Computed values

SevenNet-0 (machine-learned potential) gives Ti3C2Ta in P6_3/mmc a softest optical mode frequency at q = 0 (negative if unstable) of 29.33 cm^-1.
GGA-PBEsol gives Ni2Y2Te in P-6m2 (under biaxial strain of +2% in the (0001) plane, other dimensions fixed) a softest optical mode frequency at q = 0 (negative if unstable) of 77.85 cm^-1.
SevenNet-l3i5 (machine-learned potential) predicts that wurtz-stannite CdCu2SiSe4 has a softest optical mode frequency at q = 0 (negative if unstable) of 39.87 cm^-1.
PET-OMat-S+D3(BJ) (machine-learned potential) predicts that GaInTe2 in P3m1 (+2.4% isotropic strain within the (0001) plane) has a softest optical mode frequency at q = 0 (negative if unstable) of 20.25 cm^-1.
HSE06 hybrid DFT predicts that AlGaB3N5 in R3m (external pressure of 10 GPa) has a softest optical mode frequency at q = 0 (negative if unstable) of 125.9 cm^-1.
GGA-PBEsol gives La6N4TeS in C2/m a softest optical mode frequency at q = 0 (negative if unstable) of 67.13 cm^-1.
r2SCAN meta-GGA predicts that kesterite-type CZTSe (external pressure of 3 GPa) has a softest optical mode frequency at q = 0 (negative if unstable) of 56.28 cm^-1, a directionally averaged lattice thermal conductivity κ_L at room temperature of 7.943 W m⁻¹ K⁻¹, a lattice thermal conductivity perpendicular to the c axis at room temperature of 7.945 W m⁻¹ K⁻¹, a c-axis lattice thermal conductivity at room temperature of 7.937 W m⁻¹ K⁻¹ and a directionally averaged lattice thermal conductivity at room temperature without isotope scattering of 8.049 W m⁻¹ K⁻¹. In the lab, Cu2ZnSnSe4 (I-4) at ambient pressure shows a thermal conductivity of 3.3 W/(m K) (300 K).
r2SCAN meta-GGA gives ScPtPd2 in P4/mmm (at 10 GPa) a softest optical mode frequency at q = 0 (negative if unstable) of 138.7 cm^-1.
PET-OMAD-S (machine-learned potential) gives Zn3Ru6TaZr2 in Cmmm a softest optical mode frequency at q = 0 (negative if unstable) of 89.68 cm^-1.
r2SCAN meta-GGA predicts that triiron nitride in P6_322 (remark: doubtful) has a softest optical mode frequency at q = 0 (negative if unstable) of 82.05 cm^-1.
GGA-PBEsol predicts that Pd2Mo in Immm has a softest optical mode frequency at q = 0 (negative if unstable) of 142.1 cm^-1.
r2SCAN meta-GGA predicts that Al6P3AsSb2 in P3m1 (+0.5% strain applied along the [0001] axis) has a softest optical mode frequency at q = 0 (negative if unstable) of 41.19 cm^-1, a directionally averaged lattice thermal conductivity κ_L at room temperature of 26.16 W m⁻¹ K⁻¹, a lattice thermal conductivity perpendicular to the c axis at room temperature of 33.70 W m⁻¹ K⁻¹ and a directionally averaged lattice thermal conductivity at room temperature without isotope scattering of 26.38 W m⁻¹ K⁻¹.
GGA-PBEsol predicts that Sr2AgSb in R-3m has a softest optical mode frequency at q = 0 (negative if unstable) of 60.41 cm^-1.
MACE-MPA-0 (machine-learned potential) gives NbCsK2O4 in I-4 a softest optical mode frequency at q = 0 (negative if unstable) of 50.97 cm^-1.
r2SCAN meta-GGA predicts that aluminium niobate in I-4m2 (+1% isotropic strain within the (001) plane) has a softest optical mode frequency at q = 0 (negative if unstable) of 162.1 cm^-1, a directionally averaged lattice thermal conductivity κ_L at room temperature of 14.01 W m⁻¹ K⁻¹, a lattice thermal conductivity perpendicular to the c axis at room temperature of 16.39 W m⁻¹ K⁻¹, a c-axis lattice thermal conductivity at room temperature of 9.258 W m⁻¹ K⁻¹ and a directionally averaged lattice thermal conductivity at room temperature without isotope scattering of 14.02 W m⁻¹ K⁻¹. In the lab, unstrained AlNbO4 (C2/m) shows a thermal conductivity of 2 W/(m K) (polycrystal, 90.6% dense, 298 K, laser flash with DSC heat capacity).
HISS predicts that Rh2BaSb2 in I4/mmm has a softest optical mode frequency at q = 0 (negative if unstable) of 80.94 cm^-1.
SevenNet-l3i5 (machine-learned potential) gives Ti3NbSi2 in Cmmm a softest optical mode frequency at q = 0 (negative if unstable) of 133.1 cm^-1.
SG4 predicts that CaGeF6 in Fm-3m (external pressure of 4 GPa) has a softest optical mode frequency at q = 0 (negative if unstable) of -74.43 cm^-1, a relative permittivity ε_r (electronic contribution, averaged over directions) of 1.917, a direction-averaged n(0) of 1.385 and a birefringence n_∥ − n_⊥ relative to the optic axis of 0.000.
r2SCAN meta-GGA predicts that MoNb7Al4 in I4/mmm has a softest optical mode frequency at q = 0 (negative if unstable) of 65.17 cm^-1.
PET-OMat-S (machine-learned potential) predicts that ScCaS2 in R-3m has a softest optical mode frequency at q = 0 (negative if unstable) of 177.7 cm^-1.
GGA-PBEsol gives Co2SbAsS2 in P2_1 (+2% strain applied along the [001] axis) a softest optical mode frequency at q = 0 (negative if unstable) of 121.9 cm^-1.
rVV10 predicts that 3R-niobium disulphide (+1.5% [11-20]/[1-100] shear strain) has a softest optical mode frequency at q = 0 (negative if unstable) of 201.7 cm^-1.
MACE-MPA-0 (machine-learned potential) gives lead metasilicate in Pm-3m a softest optical mode frequency at q = 0 (negative if unstable) of -128.6 cm^-1.
HSE06 hybrid DFT predicts that Y3Rh2Ag in P4/mmm has a softest optical mode frequency at q = 0 (negative if unstable) of 58.72 cm^-1.